Simulation summary

Sc2GeSiO7 (Cm) was studied in r2SCAN, where its lattice constant a equals 6.536 Å, its lattice constant b equals 8.624 Å, its lattice constant c equals 4.816 Å, its density equals 3.794 g/cm³, its mean distance to the nearest neighbour equals 1.749 Å and its β of the conventional cell equals 102.6 °.
Li4TiO4 (Cmcm) was studied in PBE, where its lattice constant a equals 7.965 Å, its lattice constant b equals 7.448 Å, its lattice constant c equals 6.172 Å, its density equals 2.533 g/cm³, its mean distance to the nearest neighbour equals 1.894 Å and its shortest distance from Ti to its first shell of neighbours equals 1.837 Å.
Within r²SCAN+rVV10, cubic germanium telluride (Fm$\bar{3}$m, cubic) is found to have a lattice constant a of 5.945 Å, a density of 6.330 g/cm³, a mean distance to the nearest neighbour of 2.972 Å and a shortest distance from Ge to another atom of 2.972 Å. When GeTe (Fm-3m) is measured, a = 6.01 Å (β, rock-salt, high-temperature phase, stable above 630-700 K) and the density is 6.14 g/cm³ (halite).
GeCSi$_2$O$_8$ (P3, trigonal) (under 15 GPa) was studied in PBE, where its lattice constant a equals 4.498 Å, its lattice constant c equals 8.218 Å, its density equals 3.100 g/cm³, its mean distance to the nearest neighbour equals 1.504 Å, its shortest distance from Si to its first shell of neighbours equals 1.573 Å and its longest distance from Si to its first shell of neighbours equals 1.604 Å.
Within PBEsol, ScTaInC (P$\bar{6}$m2, hexagonal) is found to have a lattice constant a of 3.200 Å, a lattice constant c of 14.69 Å, a density of 8.990 g/cm³ and a mean distance to the nearest neighbour of 2.416 Å.
niobium dioxide (C2/m, monoclinic) ((001)-plane biaxial strain: +0.75%) was studied in PBE, where its lattice constant a equals 13.37 Å, its lattice constant b equals 3.914 Å, its lattice constant c equals 6.834 Å, its density equals 4.989 g/cm³, its mean distance to the nearest neighbour equals 1.946 Å and its shortest distance from Nb to its first shell of neighbours equals 1.788 Å. When unstrained NbO2 (tetragonal, I41/a) is measured, the density is 5.951 g/cm³ (298 K, X-ray density).
Within PBEsol, SrAl2ZrO6 (R32) (at 8 GPa) is found to have a lattice constant a of 5.210 Å, a lattice constant c of 12.55 Å, a density of 5.550 g/cm³, a mean distance to the nearest neighbour of 1.936 Å, a shortest distance from Al to its first shell of neighbours of 1.838 Å and a longest distance from Al to its first shell of neighbours of 1.928 Å.
Within PBEsol, monoclinic lithium metavanadate (C2/c, monoclinic) (+1.5% uniaxial strain parallel to [001]) is found to have a lattice constant a of 10.21 Å, a lattice constant b of 8.238 Å, a lattice constant c of 5.913 Å, a density of 3.042 g/cm³, a mean distance to the nearest neighbour of 1.738 Å and a shortest distance from Li to its first shell of neighbours of 1.975 Å. In the lab, LiVO3 (C2/c) shows a = 10.155, b = 8.421, c = 5.881 Å (powder XRD, on the paper's own axes). In the lab, unstrained LiVO3 (C2/c) shows a density of 3.005 g/cm³ (single crystal, Archimedes).
Within r2SCAN, B2 LuAu is found to have a lattice constant a of 3.508 Å, a density of 14.30 g/cm³, a mean distance to the nearest neighbour of 3.038 Å, a shortest distance from Au to its first shell of neighbours of 3.038 Å and a longest distance from Au to its first shell of neighbours of 3.038 Å. Experiment gives LuAu (Pm-3m) a = 3.495 Å (CsCl type, 298 K).
YCo$_5$ (P6/mmm, hexagonal) ((0001)-plane biaxial strain: -1%) was studied in PBEsol, where its lattice constant a equals 4.778 Å, its lattice constant c equals 3.925 Å, its density equals 8.206 g/cm³, its mean distance to the nearest neighbour equals 2.454 Å, its shortest distance from Y to its first shell of neighbours equals 2.759 Å and its longest distance from Y to its first shell of neighbours equals 3.092 Å. Experimentally, unstrained YCo5 (P6/mmm) has a = 4.941, c = 3.971 Å and a density of 7.6 g/cm³ (X-ray density).
Within PBEsol, lithium niobite (P6$_3$/mmc, hexagonal) ((11$\bar{2}$0)-plane biaxial strain: -0.5%) is found to have a lattice constant a of 2.882 Å, a lattice constant c of 10.34 Å, a density of 5.869 g/cm³, a mean distance to the nearest neighbour of 2.095 Å, a shortest distance from Nb to its first shell of neighbours of 2.119 Å and a longest distance from Nb to its first shell of neighbours of 2.125 Å. Experiment gives unstrained LiNbO2 (hexagonal, P63/mmc) a = 2.906, c = 10.447 Å (X-ray powder diffraction).
Within PBEsol, tetragonal rutile tin dioxide is found to have a lattice constant a of 4.770 Å, a lattice constant c of 3.213 Å, a density of 6.846 g/cm³ and a mean distance to the nearest neighbour of 2.066 Å. When it is measured, a = 4.73, c = 3.18 Å (cassiterite) and the density is 6.85 g/cm³ (rutile).
Ca$_3$Ag$_3$PAs$_2$ (P$\bar{6}$, hexagonal) ((0001)-plane biaxial strain: +2.4%) was studied in PBEsol, where its lattice constant a equals 7.205 Å, its lattice constant c equals 4.145 Å, its density equals 5.566 g/cm³, its mean distance to the nearest neighbour equals 2.798 Å, its shortest distance from Ca to its first shell of neighbours equals 2.973 Å and its longest distance from Ca to its first shell of neighbours equals 3.802 Å.
Within PBEsol, RuWCN (P$\bar{6}$m2, hexagonal) is found to have a lattice constant a of 2.874 Å, a lattice constant c of 11.20 Å, a density of 12.89 g/cm³, a mean distance to the nearest neighbour of 2.141 Å, a shortest distance from W to its first shell of neighbours of 2.114 Å and a longest distance from W to its first shell of neighbours of 2.179 Å.
Within r²SCAN+rVV10, Ca$_2$BiTaO$_6$ (Pmm2, orthorhombic) is found to have a lattice constant a of 3.866 Å, a lattice constant b of 7.725 Å, a lattice constant c of 5.384 Å, a density of 5.846 g/cm³ and a mean distance to the nearest neighbour of 2.046 Å.
Within PBE, AuAl (P2$_1$/m, monoclinic) is found to have a lattice constant a of 6.352 Å, a lattice constant b of 3.485 Å, a lattice constant c of 6.413 Å, a density of 10.48 g/cm³, a mean distance to the nearest neighbour of 2.625 Å and a β of the conventional cell of 90.12 °. As measured, AuAl (P21/m) has a density of 11 g/cm³ (distorted MnP (B31) type, X-ray density, Guinier X-ray diffraction).
Within PBE, paraelectric lithium niobate (R$\bar{3}$c, rhombohedral) ((11$\bar{2}$0)-plane biaxial strain: +0.5%) is found to have a lattice constant a of 5.240 Å, a lattice constant c of 13.87 Å, a density of 4.486 g/cm³, a mean distance to the nearest neighbour of 1.994 Å, a shortest distance from Nb to its first shell of neighbours of 1.997 Å and a longest distance from Nb to its first shell of neighbours of 2.003 Å. Measurements on unstrained LiNbO3 (R-3c) find a = 5.138, c = 13.499 Å (diffraction). Measurements on unstrained LiNbO3 (trigonal 3m, R3c) find a density of 4.64 g/cm³ (single crystal).
KLiTa2O6 (R3) was studied in PBE, where its lattice constant a equals 5.619 Å, its lattice constant c equals 14.06 Å, its density equals 6.532 g/cm³, its mean distance to the nearest neighbour equals 2.014 Å, its shortest distance from O to its first shell of neighbours equals 1.901 Å and its longest distance from O to its first shell of neighbours equals 2.127 Å.
Within PBE+D3(BJ), Te3O4 (Pmmm) (at 6 GPa) is found to have a lattice constant a of 5.366 Å, a lattice constant b of 6.090 Å, a lattice constant c of 8.299 Å, a density of 5.472 g/cm³, a mean distance to the nearest neighbour of 2.062 Å and a shortest distance from Te to its first shell of neighbours of 1.975 Å.
ordered In$_{1.5}$Ga$_{0.5}$O$_3$ (R3, rhombohedral) was studied in PBE, where its lattice constant a equals 5.448 Å, its lattice constant c equals 14.43 Å, its density equals 6.849 g/cm³ and its mean distance to the nearest neighbour equals 2.074 Å.
Ba4Ni2In2O9 (Fmmm) was studied in PBE+U, where its lattice constant a equals 8.445 Å, its lattice constant b equals 8.656 Å and its lattice constant c equals 15.88 Å.
indium arsenide was studied in LDA, where its lattice constant a equals 6.027 Å, its density equals 5.756 g/cm³, its mean distance to the nearest neighbour equals 2.610 Å, its shortest distance from In to its first shell of neighbours equals 2.610 Å and its longest distance from In to its first shell of neighbours equals 2.610 Å. As measured, it has a = 6.058 Å (cubic) and a density of 5.655 g/cm³ (single crystal, 293 K).
Ni8GeSi7 (Pm) (+1.5% biaxial strain in the (100) plane) was studied in r2SCAN, where its lattice constant a equals 5.094 Å, its lattice constant b equals 3.378 Å, its lattice constant c equals 11.38 Å, its density equals 6.263 g/cm³, its mean distance to the nearest neighbour equals 2.278 Å and its shortest distance from Ni to its first shell of neighbours equals 2.266 Å.
Mg$_2$ZnO$_3$ (P$\bar{3}$m1, trigonal) ((0001)-plane biaxial strain: -0.8%) was studied in PBEsol, where its lattice constant a equals 2.973 Å, its lattice constant c equals 7.339 Å, its density equals 4.789 g/cm³, its mean distance to the nearest neighbour equals 2.098 Å, its shortest distance from Zn to its first shell of neighbours equals 2.132 Å and its longest distance from Zn to its first shell of neighbours equals 2.132 Å.
Within PBE, PbSnSTe (C2/m, monoclinic) (+0.5% uniaxial strain parallel to [010]) is found to have a lattice constant a of 14.49 Å, a lattice constant b of 4.413 Å, a lattice constant c of 7.602 Å, a density of 6.737 g/cm³, a mean distance to the nearest neighbour of 3.015 Å and a shortest distance from Sn to its first shell of neighbours of 2.901 Å.
Si2As2O (Cmc21) (-2.25% biaxial strain in the (100) plane) was studied in PBEsol, where its lattice constant a equals 10.46 Å, its lattice constant b equals 6.169 Å, its lattice constant c equals 5.882 Å, its density equals 3.886 g/cm³, its mean distance to the nearest neighbour equals 1.945 Å and its shortest distance from O to its first shell of neighbours equals 1.674 Å.
Within r2SCAN, CuZnO$_2$ (P3m1, trigonal) is found to have a lattice constant a of 3.190 Å, a lattice constant c of 15.69 Å, a density of 5.800 g/cm³, a mean distance to the nearest neighbour of 1.943 Å, a shortest distance from Zn to its first shell of neighbours of 1.941 Å and a longest distance from Zn to its first shell of neighbours of 2.008 Å.
Within PBEsol, lithium metal (Fm$\bar{3}$m, cubic) is found to have a lattice constant a of 4.335 Å, a density of 0.566 g/cm³ and a mean distance to the nearest neighbour of 3.066 Å. In the lab, it shows a = 4.41 Å (A1, produced by deformation at low temperature) and a density of 0.5445 g/cm³ (ccp, 78 K).
Within PBEsol, NbSi5C6 (P3m1) is found to have a lattice constant a of 3.116 Å, a lattice constant c of 15.65 Å, a density of 3.854 g/cm³, a mean distance to the nearest neighbour of 1.908 Å, a shortest distance from Si to its first shell of neighbours of 1.891 Å and a longest distance from Si to its first shell of neighbours of 1.920 Å.
Within rev-vdW-DF2, Ge$_2$As$_2$Te$_5$ (P$\bar{3}$m1, trigonal) ((0001)-plane biaxial strain: +0.8%) is found to have a lattice constant a of 4.183 Å, a lattice constant c of 16.53 Å, a density of 6.185 g/cm³, a mean distance to the nearest neighbour of 2.925 Å, a shortest distance from As to its first shell of neighbours of 2.867 Å and a longest distance from As to its first shell of neighbours of 3.037 Å. Experimentally, unstrained Ge2As2Te5 (trigonal, P-3m1) has a = 4.084, c = 17.01 Å and a density of 6.3 g/cm³ (X-ray density).
Within PBE, Sr$_3$MgPtO$_6$ (R$\bar{3}$c, rhombohedral) (-0.8% uniaxial strain parallel to [1$\bar{1}$00]) is found to have a lattice constant a of 9.678 Å, a lattice constant c of 11.25 Å, a density of 6.281 g/cm³, a mean distance to the nearest neighbour of 2.180 Å, a shortest distance from Sr to its first shell of neighbours of 2.479 Å and a longest distance from Sr to its first shell of neighbours of 2.756 Å. In experiments on unstrained Sr3MgPtO6 (K4CdCl6 type, R-3c), a = 9.648, c = 11.117 Å (powder, X-ray Rietveld refinement).
wurtzite GaN (P63mc) was studied in PBEsol, where its lattice constant a equals 3.183 Å, its lattice constant c equals 5.186 Å, its density equals 6.112 g/cm³ and its mean distance to the nearest neighbour equals 1.946 Å. Measurements on GaN (P63mc) find a = 3.189, c = 5.185 Å (wurtzite, 298 K) and a density of 6.15 g/cm³ (298 K).